Simulation summary

Fe2Co3Pt3 [P4mm], +0.5% uniaxial strain along [100]
functional: GGA-PBEsol
lattice constant c: 7.169 angstrom
crystallographic density D<sub>x</sub>: 14.45 g/cm^3
average nearest-neighbor distance ⟨d<sub>NN</sub>⟩: 2.511 angstrom
shortest Fe–X distance (X in the first shell): 2.446 angstrom
distance from iron to the furthest atom in its first coordination sphere: 2.790 angstrom
avg. transverse strain ε<sub>T</sub>: -0.189 %

zinc-blende AgBr
functional: DFT-LDA
volume: 27.2 Å3/atom
experiment: AgBr (Fm-3m): volume 24.04 Å³/atom (diffraction)

ordered NiGe<sub>0.125</sub>Si<sub>0.875</sub> [#6]
functional: SevenNet-0 (machine-learned potential)
volume: 12.4 Å3/atom

CsO<sub>3</sub>Cl [#31], +4.5% biaxial strain parallel to (100), zero out-of-plane strain
functional: HSE06@PBE
calculated direct band gap: 7.057 eV